Calculations on Li3MnO4 (space group Pmn21) with SevenNet-l3i5 (machine-learned potential) yield a Voigt–Reuss–Hill shear modulus of 27.52 GPa, a Hill-averaged Young's modulus of 72.08 GPa and a Poisson's ratio (Hill) of 0.309.
Calculations on orthorhombic ZnNi₂V (space group Cmmm, No. 65) with PET-OMat-S (machine-learned potential) yield a Voigt–Reuss–Hill shear modulus of 75.66 GPa, a Hill-averaged Young's modulus of 197.4 GPa, an elastic stiffness coefficient c11 of 281.4 GPa, an elastic stiffness coefficient c12 of 91.91 GPa, an elastic stiffness coefficient c13 of 132.9 GPa and an elastic stiffness coefficient c33 of 237.6 GPa.
With PET-OMat-S (machine-learned potential), we obtain for A15 V3Si (space group Pm-3n) (remark: doubtful: the cell is unstable against strain in DFT) a Voigt–Reuss–Hill shear modulus of 70.57 GPa, a Hill-averaged Young's modulus of 186.4 GPa, an elastic stiffness coefficient c11 of 241.9 GPa, an elastic stiffness coefficient c12 of 139.1 GPa, an elastic stiffness coefficient c44 of 87.24 GPa and a Poisson's ratio (Hill) of 0.321. Experiment gives it a Young's modulus of 213 GPa (ultrasonic), a C11 of 287.3 GPa (A15, single crystal, 298 K), a C12 of 120.9 GPa (A15, single crystal, 298 K), a C44 of 77.1 GPa (single crystal, 77 K, ultrasonic) and a Poisson's ratio of 0.298.
Calculations on orthorhombic InCuS₂ (space group Pna2₁, No. 33) with PET-OMat-S (machine-learned potential) yield a Voigt–Reuss–Hill shear modulus of 24.75 GPa, a Hill-averaged Young's modulus of 65.78 GPa, a Poisson's ratio (Hill) of 0.329, a longitudinal acoustic velocity (polycrystalline average) of 4.578 km/s, a v_t (polycrystal) of 2.311 km/s and a θ_D from the mean sound velocity of 276.5 K. In experiments on InCuS2 (chalcopyrite, I-42d), the Debye temperature is 264 K.